BaO₇Te₂Zn (Ama2, orthorhombic) (-3% (001) biaxial strain, out-of-plane dimension fixed) was studied in optB88-vdW, where its theoretical E_g^dir equals 2.190 eV.

ordered KBeP₀.₅As₀.₅ (P6̄m2, hexagonal) was studied in PBEsol, where its theoretical E_g^dir equals 0.963 eV.

Within HISS, AgCuIn₂Se₄ (I4̄, tetragonal) ([001]–[100] shear strain: +1.5%) is found to have a theoretical E_g^dir of 1.334 eV, a strain energy E_s of 0.530 meV atom⁻¹ and a shear stress of 0.436 GPa. Measurements on AgCuIn2Se4 (alloy, I-42d) find a band gap of 1.09 eV (film, 300 K, optical transmission).

Within TPSS, Cs₂F₆Ni (Fm3̄m, cubic) is found to have a theoretical E_g^dir of 2.095 eV.